DFT results

AgCuSn2 [P-3m1]
functional: r²SCAN
elastic constant C13: 50.19 GPa
elastic constant C33: 120.9 GPa
elastic constant C44: 36.17 GPa
Drude plasma energy (mean over directions): 7.551 eV
Drude plasma energy (in the basal plane): 8.130 eV
Drude plasma energy (along c): 6.235 eV

Ti3NbN4 [P4/mmm]
functional: PET-OMat-S (machine-learned potential)
bulk modulus: 274 GPa

Au2BiSn [P-6m2]
functional: GGA-PBEsol
bulk modulus: 90 GPa

fluorite-type barium chloride
functional: GGA-PBEsol
bulk modulus: 34 GPa
experimental value: BaCl2 (Pnma): bulk modulus = 47.2 GPa

rocksalt magnesium sulfide, shear strain of +4.5% between the [110] and [001] directions
functional: GW (G₀W₀@PBE)
calculated band gap: 3.9 eV

ordered Hf₀.₅Zr₀.₅N [R3m]
functional: GGA-PBEsol
resistivity times mean free path, ρλ (mean over directions): 12.53 10⁻¹⁶ Ω m²
resistivity times mean free path, ρλ (in the basal plane): 12.52 10⁻¹⁶ Ω m²
resistivity times mean free path, ρλ (along c): 12.55 10⁻¹⁶ Ω m²
Poisson's ratio (Hill average): 0.316
longitudinal speed of sound in a polycrystal: 6.054 km/s
transverse speed of sound in a polycrystal: 3.142 km/s

In₂AlAs₃ [I-4m2]
functional: HSE06@PBE
calculated smallest direct gap: 1.014 eV

VNb₂CN₂ [P-6m2]
functional: GGA-PBE
volume: 10 Å³/atom

TiPdGe [F-43m]
functional: GGA-PBEsol
static permittivity: 26

ordered Sc₀.₅In₀.₅N [P4/mmm], shear strain of +1.8% between the [001] and [110] directions
functional: GGA-PBEsol
longitudinal speed of sound in a polycrystal: 7.367 km/s
transverse speed of sound in a polycrystal: 4.294 km/s
elastic Debye temperature: 621.6 K

Zr₂Ni [I4/mcm], uniaxial [100] strain of +2.4%, laterally clamped
functional: LDA
density of states within about 0.2 eV of the Fermi level: 1.074 states/eV per atom

ordered Al₀.₅Ga₀.₅N [R-3m]
functional: r²SCAN
calculated smallest direct gap: 3.491 eV

WSTe [F-43m]
functional: GGA-PBEsol
Poisson's ratio (Hill average): 0.405
longitudinal speed of sound in a polycrystal: 3.154 km/s
transverse speed of sound in a polycrystal: 1.263 km/s
elastic Debye temperature: 152.4 K

T2-MgAl₂C₂ [P-3m1], uniaxial [11-20] strain of +2%
functional: PBEsol+D3(BJ)
mean electron mass: 0.36 m_e

LiF (lithium fluoride), uniaxial [001] strain of +1%
functional: GGA-PBE
mean electron mass: 0.81 m_e

SrMg₂As₂ [P-3m1]
functional: PET-OMAD-S (machine-learned potential)
mean lattice thermal conductivity at 300 K: 6.421 W/(m K)
lattice thermal conductivity across the c axis at 300 K: 6.454 W/(m K)
lattice thermal conductivity along the c axis at 300 K: 6.355 W/(m K)
mean lattice thermal conductivity at 300 K with a single isotope of each element: 6.484 W/(m K)

antifluorite lithium selenide, P = 3 GPa
functional: GGA-PBEsol
elastic constant C44: 32.79 GPa
Poisson's ratio (Hill average): 0.237
longitudinal speed of sound in a polycrystal: 5.230 km/s
transverse speed of sound in a polycrystal: 3.070 km/s
elastic Debye temperature: 400.3 K

Nb₄Al₂CN [P-3m1]
functional: r²SCAN
bulk modulus: 197 GPa

Mg₂SiO₄ (magnesium orthosilicate) [Fd-3m], uniaxial [001] strain of +1.6%
functional: GGA-PBEsol
mean electron mass: 0.38 m_e

sellaite (magnesium fluoride), uniaxial [001] strain of +1%
functional: GGA-PBEsol
lattice constant a: 4.628 Å
lattice constant c: 3.095 Å
density: 3.122 g/cm³
mean distance to the nearest neighbour: 1.988 Å
shortest distance from F to its first shell of neighbours: 1.988 Å
longest distance from F to its first shell of neighbours: 2.011 Å
experimental value: unstrained MgF2 (sellaite, P42/mnm): density = 3.18 g/cm³; unstrained MgF2 (tetragonal, P42/mnm): a = 4.623, c = 3.052 Å (298 K)

RuNiSi4 [P4/mmm]
functional: MACE-MPA-0 (machine-learned potential)
remark: doubtful: it relaxed to a cell whose proportions differ from the given one's by over 8%
energy of formation: -0.4 eV/atom

ordered Cd₀.₇₅Hg₀.₂₅Te [P-43m]
functional: Stillinger-Weber (force field)
energy of mixing from CdTe and HgTe in the F-43m structure: 0.017 meV/atom

L12 Pt₃Sn, P = 3 GPa
functional: LDA
volume: 16 Å³/atom
experimental value: Pt3Sn (Pm-3m) at ambient pressure: volume = 16.00 Å³/atom (diffraction)

BaPbMo2O8 [I-4]
functional: GGA-PBEsol
calculated band gap: 3.1 eV